DFT results

HfMoSe₄ (P3̄m1, no. 164), -0.75% (0001) biaxial strain; optB88-vdW; N(E) within ~0.4 eV of E$_F$ 0.202 states/eV per atom
CdZn2Se2Te (Imm2); GGA-PBE (remark: doubtful: it includes the strain energy of another functional's geometry); formation enthalpy -0.34 eV/atom
orthorhombic Sc$_2$InN$_3$ (Immm), ε_[100] = -1.2%, uniaxial; GGA-PBE; static relative permittivity 48.7
CdNiO2 (R-3m), +2.4% biaxial strain in the (0001) plane, other dimensions held; GGA-PBE; highest spin moment of any atom 1.514 μ_B; strain energy per atom 12.52 meV atom⁻¹; mean biaxial stress (tension positive) 7.275 GPa
MgSc6HfO12 (C2); PW91 (remark: doubtful: it includes the strain energy of another functional's geometry); formation enthalpy -3.40 eV/atom
HfNbN2 (P-6m2); SevenNet-0 (machine-learned potential); arithmetic mean of the Voigt and Reuss shear moduli 95.70 GPa; E$_{Hill}$ 258.8 GPa; elastic stiffness coefficient c$_{11}$ 368.6 GPa; elastic stiffness coefficient c$_{12}$ 231.4 GPa; elastic stiffness coefficient c$_{13}$ 231.6 GPa; elastic stiffness coefficient c$_{33}$ 541.4 GPa
monoclinic In$_2$AlAs$_3$ (Pm), ε_[100] = -1.2%, uniaxial; GGA-PBEsol; V/N 26.1 Å3/atom
rock salt CsBr (Fm$\bar{3}$m); GW (G0W0@LDA); computed minimum direct band gap 6.596 eV; vs observed: CsBr (Pm-3m): band gap 7.5 eV (mean value)
trigonal Mo$_2$Ta$_2$CN$_3$ (P3m1); MACE-MPA-0 (machine-learned potential); elastic stiffness coefficient c$_{44}$ 95.69 GPa
trigonal RuCoNiSi$_6$ (P3m1); PET-OMat-S (machine-learned potential); arithmetic mean of the Voigt and Reuss shear moduli 39.73 GPa; E$_{Hill}$ 109.6 GPa; elastic stiffness coefficient c$_{11}$ 194.4 GPa; elastic stiffness coefficient c$_{12}$ 116.5 GPa; elastic stiffness coefficient c$_{13}$ 131.3 GPa; elastic stiffness coefficient c$_{33}$ 220.5 GPa
tetragonal Sr$_2$Mn$_2$O$_5$ (P4/mmm), spin-polarized, FM; DFT-LDA; total magnetic moment per atom 0.75 Bohr magnetons per atom
hexagonal NdNiPdAl$_3$ (P6$_3$/mmc), biaxial ε$_∥$ = -0.5%, (0001) plane; GGA-PBEsol; highest spin moment of any atom 2.985 μ_B; mean biaxial stress (tension positive) -0.765 GPa
GdAgOSe (I41md); GGA-PBEsol; a-axis length 5.330 Å; cell parameter along the c axis 10.69 Å; ρ 7.877 g/cm³; ⟨d$_{NN}$⟩ 2.346 Å
tetragonal Li$_6$CdO$_4$ (P4$_2$/nmc); GGA-PBE; static relative permittivity 19.6
trigonal Ti$_2$TaCu$_3$ (P3m1); EAM (force field) (remark: without LO-TO splitting); highest Γ-point phonon frequency 269 1/cm
monoclinic Au$_3$Ag$_3$Sn$_2$ (Pm), applied [001]–[010] shear of +3%; GGA-PBEsol (remark: doubtful); N(E) within ~0.2 eV of E$_F$ 0.311 states/eV per atom
tetragonal Ba$_2$ZrPbO$_6$ (P4/mmm); WC; bulk modulus B$_0$ 138 GPa
hcp Ni; GGA-PBEsol; N(E) within ~0.2 eV of E$_F$ 1.996 states/eV per atom; near-E$_F$ spin polarization -82.61 %; arithmetic mean of the Voigt and Reuss shear moduli 88.83 GPa; E$_{Hill}$ 235.7 GPa; highest spin moment of any atom 0.599 μ_B; E − E$_{fcc}$ 26.43 meV atom⁻¹; vs observed: Ni (Fm-3m): shear modulus 76 GPa (electroformed), Young's modulus 210 GPa (approximate), ordered moment 0.6 μB (for Ni, reduced to saturation at 0 K)
tetragonal IrCuNiAl$_3$ (P4mm); GGA-PBEsol (remark: doubtful); Drude plasma energy ħω_p along the c axis 3.188 eV
tetragonal Pb$_2$Ga (I4/mmm); MACE-MPA-0 (machine-learned potential); lowest zone-center optical phonon frequency (negative if imaginary) 27.93 1/cm
Cs2TlFeF6 (Fm-3m), +1.12% shear strain between [110] and [001]; SevenNet-0 (machine-learned potential); strain energy per atom 0.070 meV atom⁻¹; shear stress 0.097 GPa
tetragonal CoSn$_2$ (I4/mcm), biaxial ε$_∥$ = +3%, (001) plane; GGA-PBE; V/N 19.4 Å3/atom; vs observed: unstrained CoSn2 (I4/mcm): volume 18.42 Å³/atom (diffraction)
orthorhombic Mg$_6$LaPd (Amm2), pressurized to 1.5 GPa; GGA-PBE; a-axis length 4.774 Å; unit-cell edge length b 6.119 Å; cell parameter along the c axis 12.62 Å; ρ 3.524 g/cm³; ⟨d$_{NN}$⟩ 2.936 Å; ⟨d$_{NN}$⟩ (Pd site, 10-fold coordination) 3.002 Å
rhombohedral InGaO$_3$ (R$\bar{3}$), ε_[1$\bar{1}$00] = -1.6%, uniaxial; GGA-PBE; electron effective mass m* 0.18 m_0